Computed values

GaO3Si (space group P-31m) / MACE-MPA-0 (machine-learned potential) / C44 34.56 GPa / νH 0.296 / longitudinal wave velocity of the polycrystalline aggregate 7.437 km s⁻¹ / polycrystalline transverse sound velocity 4.003 km s⁻¹ / Debye temperature ΘD from the average sound velocity 584.6 K
Nb4Ru2Mo3 (space group P-3m1) / PET-OMat-S (machine-learned potential) / C44 102.2 GPa / νH 0.327 / longitudinal wave velocity of the polycrystalline aggregate 5.951 km s⁻¹ / polycrystalline transverse sound velocity 3.017 km s⁻¹ / Debye temperature ΘD from the average sound velocity 396.1 K
Mn4CuC2As (space group P-6m2), on the lattice of Mn4AuC2As / PET-OMat-S (machine-learned potential) / C44 30.41 GPa / νH 0.346 / longitudinal wave velocity of the polycrystalline aggregate 5.180 km s⁻¹ / polycrystalline transverse sound velocity 2.515 km s⁻¹ / Debye temperature ΘD from the average sound velocity 370.2 K
MoNb2Ti (space group P4/mmm) / PET-OMat-S (machine-learned potential) / C44 13.54 GPa / νH 0.421 / longitudinal wave velocity of the polycrystalline aggregate 4.958 km s⁻¹ / polycrystalline transverse sound velocity 1.835 km s⁻¹ / Debye temperature ΘD from the average sound velocity 239.7 K; vs lab value: MoNb2Ti (alloy, Im-3m): Debye temperature 322 K (calorimetric, T^3 term of low-temperature heat capacity)
Cd2Se7Zn5 (space group R3m) / MACE-MPA-0 (machine-learned potential) / C44 16.89 GPa / νH 0.323 / longitudinal wave velocity of the polycrystalline aggregate 3.882 km s⁻¹ / polycrystalline transverse sound velocity 1.986 km s⁻¹ / Debye temperature ΘD from the average sound velocity 225.1 K
CoPd2Sc4Zn (space group R-3m) / PET-OMat-S (machine-learned potential) / C44 35.27 GPa / νH 0.332 / longitudinal wave velocity of the polycrystalline aggregate 4.937 km s⁻¹ / polycrystalline transverse sound velocity 2.475 km s⁻¹ / Debye temperature ΘD from the average sound velocity 317.4 K
CaGeTe2 (space group P4/mmm) / PET-OMAD-S (machine-learned potential) / C44 13.99 GPa / νH 0.234 / longitudinal wave velocity of the polycrystalline aggregate 3.738 km s⁻¹ / polycrystalline transverse sound velocity 2.203 km s⁻¹ / Debye temperature ΘD from the average sound velocity 237.6 K
BiHf2N (space group R3m) / PET-OMAD-S (machine-learned potential) / C44 48.66 GPa / νH 0.347 / longitudinal wave velocity of the polycrystalline aggregate 3.715 km s⁻¹ / polycrystalline transverse sound velocity 1.798 km s⁻¹ / Debye temperature ΘD from the average sound velocity 232.6 K
Ag3Ni2Ti3 (space group R-3m) / SevenNet-l3i5 (machine-learned potential) / C44 31.72 GPa / νH 0.377 / longitudinal wave velocity of the polycrystalline aggregate 4.696 km s⁻¹ / polycrystalline transverse sound velocity 2.084 km s⁻¹ / Debye temperature ΘD from the average sound velocity 279.2 K
GeSSe (space group P-4m2) / vdW-DF-cx (remark: doubtful: the cell is unstable against strain in DFT) / C44 13.82 GPa / νH 0.310
LaRhSi2Tl4 (space group P4/mmm) / PET-MAD-S 1.6 (machine-learned potential) (remark: doubtful: it relaxed to a cell whose proportions differ from the given one's by over 8%) / C44 15.83 GPa / νH 0.362
Fe2Mn3Ni2 (space group R3m) / MEAM (force field) / C44 42.92 GPa / νH 0.351